First-principles data

When YHSeS (Pm, no. 6) is calculated with DD-r2SCANH, the calculated energy band gap is 3.6 eV.

When In₃Al₂N₃P₂ (R3m, no. 160) (lattice fixed to that of Ga₃Al₂N₃P₂) is calculated with HISS, the electronic density of states near the Fermi level (within about 0.2 eV) is 0.050 states/eV per atom.

Experimentally, Sb2S2Se (alloy, Pnma) has a band gap of 1.42 eV (film, optical transmission). When Sb2S2Se (R-3m) is calculated with TASK, the calculated direct band gap is 1.199 eV.

We ran rev-vdW-DF2 on BaTl₂Se₄ (Cccm, no. 66) and found that its V/N is 33 Å^3/atom.

We ran r²SCAN on AuAg (C2/m, no. 12) and found that its V/N is 17 Å^3/atom.

We ran r²SCAN on GeC3 (Imm2) and found that its polycrystalline P-wave velocity is 10.64 km s⁻¹, its isotropic aggregate VS is 6.872 km s⁻¹ and its θD^el is 1093 K.

We ran MACE-MPA-0 (machine-learned potential) on RePt₃ (I4/mmm, no. 139) and found that its lowest optical-branch frequency at the BZ center (negative for an imaginary mode) is 96.33 cm-1.

We ran MACE-MPA-0 (machine-learned potential) on NbAuB (P6̄2m, no. 189) and found that its c44 is 114.8 GPa, its νH is 0.365, its polycrystalline P-wave velocity is 5.234 km s⁻¹, its isotropic aggregate VS is 2.416 km s⁻¹ and its θD^el is 341.0 K.